{"formula": "AlB2-type yttrium diboride", "xc": "PBEsol", "average volume per atom [Å3/atom]": 12, "experiment": "volume 11.98 Å³/atom (diffraction)"}
{"formula": "In", "sg": "I4/mmm", "case": "at 1.5 GPa", "xc": "PBEsol", "average volume per atom [Å3/atom]": 25, "experiment": "In (I4/mmm) at ambient pressure: volume 26.14 Å³/atom (diffraction)"}
{"formula": "rhombohedral Zr2CN", "sg": "R3m", "xc": "PET-OMat-S (machine-learned potential)", "average volume per atom [Å3/atom]": 16}
{"formula": "cubic ordered Rb0.25K0.75F", "sg": "Pm-3m", "xc": "rSCAN", "average volume per atom [Å3/atom]": 20}
{"formula": "cubic ordered InP0.75Sb0.25", "sg": "P-43m", "xc": "PBEsol", "average volume per atom [Å3/atom]": 28}
{"formula": "hexagonal La2O3", "sg": "P-3m1", "xc": "PBEsol", "average volume per atom [Å3/atom]": 16, "experiment": "La2O3 (Ia-3): volume 18.62 Å³/atom (diffraction)"}
{"formula": "NaCl-type scandium monoantimonide", "xc": "LDA", "average volume per atom [Å3/atom]": 24, "experiment": "volume 25.05 Å³/atom (diffraction)"}
{"formula": "tetragonal calcium dicarbide", "xc": "PBEsol", "average volume per atom [Å3/atom]": 15, "experiment": "CaC2 (P-1): volume 16.32 Å³/atom (diffraction)"}